Calculated properties

formula, symmetry, system, measured, method, remark, result
ferroelectric LiNbO3, R3c, "(11-20) surface, 5.1 Å film", -, r2SCAN+rVV10, -, γ_surf 1.2 J m-2
Sb2 Sn1 Te4, No. 166, "two-dimensional structure, thickness of 2 layers", -, r2SCAN+rVV10, -, conduction band minimum below the vacuum level 4.3 eV
cubic SrZrO3, Pm-3m, -, SrZrO3 (Pnma): volume 13.79 Å³/atom (diffraction), LDA, -, volume per atom 14 Å³/atom
monoclinic In2Ge2O7, -, "(110) slab, 5.2 Å thick film", -, GGA-PBE, -, IP 7.3 eV
GaBP2, R3m, "Zn replacing B, 25% zinc-substituted, +1.6% equibiaxial strain in (0001) ∥ cubic {111}", -, GGA-PBE, -, a 3.602 angstrom; cell parameter along the c axis 18.00 angstrom; average bond length at the dopant site (4 nearest neighbors) 2.290 angstrom; lattice volume change on a per-atom basis 1.998 %
Ga4 S1 Se1 Te2, No. 156, "neutral missing Ga atom (V_Ga) (site 4 of 4), 32-atom cell, chemical potentials of the pure elements", -, LDA, doubtful: it includes the strain energy of another functional's geometry, defect formation energy 1.9 eV
Sc3In2N5 (scandium indium nitride), No. 12, "(100) slab, 4.7 Å thick film", -, PET-OMat-S (machine-learned potential), -, γ_surf 2.1 J m-2
BaSrTiO4 (barium strontium titanium oxide), No. 107, -, -, rigid-ion Morse (force field), without LO-TO splitting, highest phonon wavenumber at q = 0 (without LO–TO splitting) 656 1/cm
Mg2 N6 Si3 Zn1, No. 8, "(010) slab, 13.8 Å thick film", -, HSE06@PBE, -, computed smallest valence-to-conduction band gap at the same k-point 2.510 eV
Ge1 Ni1 Pd1 Si1, No. 4, -, -, LDA, doubtful: it includes the strain energy of another functional's geometry, ΔE_f -0.4 eV/atom
AlIn2Ga5As8 (aluminum indium gallium arsenide), No. 8, -, -, LDA, -, computed E_g 0.2 eV
WMoO6 (tungsten molybdenum oxide), No. 26, "two-dimensional structure, thickness of 2 layers", -, r2SCAN+rVV10, doubtful, conduction band minimum below the vacuum level 8.1 eV
C1 Ge3, -, "(11-20) thin film, ~7 Å thick, outermost Ge replaced by Sn", -, GGA-PBE, -, IP 4.2 eV
TiCrI6, R3, -, -, r2SCAN+rVV10, -, largest local spin magnetic moment μ_spin 3.152 μB
Cl2 F2 K3 Rb1, No. 6, -, -, PBE+D3(BJ), doubtful: the cell and its end members may not have kept one structure, alloy formation enthalpy from the Pma2 parent compounds Rb2FCl and K2FCl -9.660 meV/atom
NiBr2, -, sheet, -, HSE, -, IP 7.4 eV
face-centered cubic Ru, -, "(110) slab, 6.7 Å thick film", -, GGA-PBE, doubtful: it includes the strain energy of another functional's geometry, γ_surf 2.8 J m-2
Mg2ZnO3, Immm, -, -, PBE+D3(BJ), -, computed smallest valence-to-conduction band gap at the same k-point 3.287 eV
NaReO4, I41/a, "N substituting for O, 6.25% N", -, PBE+rVV10L, -, total spin magnetic moment of the cell 1.002 μB; largest local spin magnetic moment μ_spin 0.466 μB
inverse perovskite LiSrH3, -, "neutral missing Li atom (V_Li), 40-atom cell, chemical potentials of the pure elements", -, PET-OMat-S (machine-learned potential), -, defect formation energy 2.7 eV
intermetallic PdAuSn2, No. 164, "(11-20) slab, 4.2 Å thick film", -, GGA-PBE, -, γ_surf 0.6 J m-2
ZrTiC2, Pmmn, -, -, GGA-PBEsol, -, mean density of states in a window of roughly ±0.2 eV centred on E_F 0.144 states/eV per atom
Ba3Zr2SnO9, P-3m1, -, -, LAK, doubtful: it includes the strain energy of another functional's geometry, alloy formation enthalpy from the Pm-3m parent compounds BaSnO3 and BaZrO3 -16.87 meV/atom
Ta5VN6 (tantalum vanadium nitride), No. 174, -, -, r²SCAN, -, a 5.172 angstrom; cell parameter along the c axis 5.743 angstrom; volumetric mass density 12.97 g/cm3; average distance from each atom to its closest neighbor 2.070 angstrom; average distance from Ta to its 3 nearest neighbors 2.104 angstrom
InAl2N3 (indium aluminum nitride), No. 36, -, -, PW91, -, computed E_g 2.4 eV
CaMgMn3O8 (calcium magnesium manganese oxide), No. 8, -, -, TPSS, doubtful, effective mass of electrons 2.23 mₑ
Sc2AlN3 (scandium aluminum nitride), No. 12, "(001) slab, 11.8 Å thick film", -, r²SCAN, -, computed E_g 1.2 eV
AlGaO3 (aluminum gallium oxide), No. 6, -, "AlGaO3 (alloy, R-3c): band gap 6.45 eV (film, XPS energy-loss onset)", GW (G0W0 from PBEsol), -, computed E_g 4.9 eV
MoO3-II, No. 11, "two-dimensional structure, layer number N = 1", MoO3 (Pnma): ionisation energy 9.5 eV, LDA, -, IP 8.7 eV
InTe, P63/mmc, "(10-10) surface, 3.7 Å film", -, LDA, doubtful: it includes the strain energy of another functional's geometry, γ_surf 0.4 J m-2
InAl2Sb3 (indium aluminum antimonide), No. 44, "(100) slab, 8.9 Å thick film", -, r2SCAN+D3(BJ), doubtful: it includes the strain energy of another functional's geometry, γ_surf 0.7 J m-2
In2AlGa2As5 (indium aluminum gallium arsenide), No. 1, -, -, PET-MAD-S 1.6 (machine-learned potential), -, bulk modulus B 61 GPa